Calculated properties

LaLuAg2Cu2Zn6 (Imm2), +1.6% biaxial strain in the (010) plane, other dimensions held; r2SCAN+SOC; density of states within about 0.4 eV of the Fermi level: 0.463 states/eV per atom
Ta10MoW (C2/m), -0.75% biaxial strain in the (001) plane; r2SCAN+D3(BJ)-ATM; density of states within about 0.4 eV of the Fermi level: 1.071 states/eV per atom
Sr2PtI (P21/m); OFR2; density of states within about 0.4 eV of the Fermi level: 0.409 states/eV per atom
Ag$_{10}$InSn (No. 12), under biaxial strain of +3% in the (001) plane, other dimensions fixed; r2SCAN; density of states within about 0.4 eV of the Fermi level: 0.268 states/eV per atom; energy relative to the unstrained cell: 17.51 meV/atom; mean in-plane stress, positive in tension: 4.751 GPa
Mg$_{2}$CoPtSb$_{2}$ (No. 115); r2SCAN-L; density of states within about 0.4 eV of the Fermi level: 0.636 states/eV per atom
YLu3Zn2In2 (I4mm); rev-vdW-DF2; density of states within about 0.4 eV of the Fermi level: 0.636 states/eV per atom
chromium metal (No. 229); r2SCAN+rVV10; density of states within about 0.4 eV of the Fermi level: 0.664 states/eV per atom
cubic BaMoO$_{3}$; HSE06; density of states within about 0.4 eV of the Fermi level: 0.321 states/eV per atom
MnPb$_{2}$ (No. 140), cell parameters taken from MnSn$_{2}$; r2SCAN+SOC; density of states within about 0.4 eV of the Fermi level: 0.615 states/eV per atom; largest spin moment on one atom: 3.755 μB; largest orbital moment on one atom, in size: 0.052 μB
Zr$_{8}$AlIn (No. 83); r2SCAN-L; density of states within about 0.4 eV of the Fermi level: 1.090 states/eV per atom; energy of mixing from Zr4Al and Zr4In in the I4/m structure: -7.559 meV/atom
Sr$_{2}$PdPtGe$_{6}$ (No. 38); PBEsol; density of states within about 0.4 eV of the Fermi level: 0.327 states/eV per atom; shear modulus (Hill average): 35.44 GPa; Young's modulus (Hill average): 93.39 GPa; highest zone-centre vibration of the computed cell: 240.4 cm⁻¹; energy of mixing from SrPdGe3 and SrPtGe3 in the I4mm structure: 1.233 meV/atom; Poisson's ratio (Hill average): 0.318
Ge$_{4}$SnSi$_{2}$C (No. 6); r2SCAN; density of states within about 0.4 eV of the Fermi level: 0.182 states/eV per atom; highest zone-centre vibration of the computed cell: 545.7 cm⁻¹; energy of mixing from Ge4Si3C and Ge4Sn3C in the Pm structure: 91.27 meV/atom
WNi$_{4}$ (No. 87); SCAN; density of states within about 0.4 eV of the Fermi level: 0.964 states/eV per atom
Nb$_{3}$ZrTi$_{2}$N$_{6}$ (No. 123); HSE06; density of states within about 0.4 eV of the Fermi level: 0.365 states/eV per atom
Ti3WCo2 (P4/mmm); SCAN; density of states within about 0.4 eV of the Fermi level: 0.887 states/eV per atom
Sc$_{6}$Bi$_{2}$SbS$_{3}$ (No. 12), -1.6% [010] uniaxial strain; PBEsol; density of states within about 0.4 eV of the Fermi level: 0.551 states/eV per atom; energy relative to the unstrained cell: 1.685 meV/atom; uniaxial stress, positive in tension: -1.445 GPa
TiTaMnRu (No. 35); r2SCAN+rVV10; density of states within about 0.4 eV of the Fermi level: 0.246 states/eV per atom
Ba$_{2}$NiSbO$_{6}$ (No. 225); TPSS (remark: doubtful: the average over energy may be far from the value at the Fermi level itself, and can even change the other way); density of states within about 0.4 eV of the Fermi level: 0.250 states/eV per atom
RhCu$_{2}$In (No. 65); optPBE-vdW; density of states within about 0.4 eV of the Fermi level: 0.302 states/eV per atom
Nb$_{3}$SeTe$_{8}$ (No. 12), +3.38% shear deformation between [100] and [010]; r2SCAN+D3(BJ); density of states within about 0.4 eV of the Fermi level: 0.636 states/eV per atom; energy relative to the unstrained cell: 1.180 meV/atom; shear stress: 0.400 GPa
Mo$_{8}$Si$_{3}$Ge (No. 89); HSE06; density of states within about 0.4 eV of the Fermi level: 0.587 states/eV per atom; highest zone-centre vibration of the computed cell: 479.2 cm⁻¹; energy of mixing from Mo2Si and Mo2Ge in the I4/mcm structure: 6.522 meV/atom
Pt$_{4}$Pd$_{6}$LiCu (No. 139); AM05; density of states within about 0.4 eV of the Fermi level: 1.307 states/eV per atom
L12 PtFe3 (Pm-3m); vdW-DF-cx; density of states within about 0.4 eV of the Fermi level: 1.137 states/eV per atom; spin polarisation near the Fermi level: -52.33 %; largest spin moment on one atom: 2.703 μB; vs lab value: ordered moment = 2.7 μB (for Fe)
LuSc$_{5}$N$_{6}$ (No. 164); WC; density of states within about 0.4 eV of the Fermi level: 0.043 states/eV per atom
SrCaNi$_{2}$Ag$_{2}$Si$_{4}$ (No. 21); vdW-DF-cx; density of states within about 0.4 eV of the Fermi level: 0.542 states/eV per atom; energy of mixing from CaNiAgSi2 and SrNiAgSi2 in the I-4m2 structure: 3.740 meV/atom
Ta$_{2}$W$_{2}$Se$_{6}$TeS (No. 8); LDA; density of states within about 0.4 eV of the Fermi level: 0.490 states/eV per atom
Cu4SnPbS6 (Cm); LDA; density of states within about 0.4 eV of the Fermi level: 0.396 states/eV per atom
In$_{6}$Sb$_{2}$SeS$_{3}$ (No. 38); PBEsol; density of states within about 0.4 eV of the Fermi level: 0.315 states/eV per atom; highest zone-centre vibration of the computed cell: 234.2 cm⁻¹
germanium monoselenide (No. 2); HSE06+D3(BJ); density of states within about 0.4 eV of the Fermi level: 0.065 states/eV per atom
Pd9AlIn2 (Immm), +2.4% biaxial strain in the (001) plane; r2SCAN; density of states within about 0.4 eV of the Fermi level: 0.486 states/eV per atom; energy relative to the unstrained cell: 7.824 meV/atom; mean in-plane stress, positive in tension: 3.062 GPa
Ir6Zn3ZrAl2 (Immm), +1.5% biaxial strain in the (100) plane, other dimensions held; optB88-vdW; density of states within about 0.4 eV of the Fermi level: 0.251 states/eV per atom
AuSn2Bi3 (Cc); N12; density of states within about 0.4 eV of the Fermi level: 0.271 states/eV per atom